Simulation summary

crystal, space group, method, mean atomic volume [Å³ per atom], lab value
Ca2Zn11CuGe4, I4/mmm, r2SCAN, 16.7, -
Sn2Ge4Te5S, Pm, PBEsol, 27.2, -
HfNiPdSn, F-43m, BEEF-vdW, 17.0, -
ScAgHfSe4, Imma, PET-MAD-S 1.6 (machine-learned potential), 25.0, -
Cu3PtZn, C2/c, PBEsol, 12.5, -
Ca3Y3P3Te2S, Cm, LDA, 24.4, -
CaMgSb2, Pmmn, PBEsol, 26.6, -
FeNi4, I4/m, MACE-MPA-0 (machine-learned potential), 11.1, -
antiperovskite Ti3TlC, -, PBEsol, 14.9, -
Ta3S2, I4/mmm, r2SCAN+D3(BJ), 17.0, Ta3S2 (Aem2): volume = 18.05 Å³/atom (diffraction)
MgZnCd3STe4, Cc, r2SCAN, 31.2, -
BaMg6Ag3Au, P-6m2, PBEsol, 22.0, -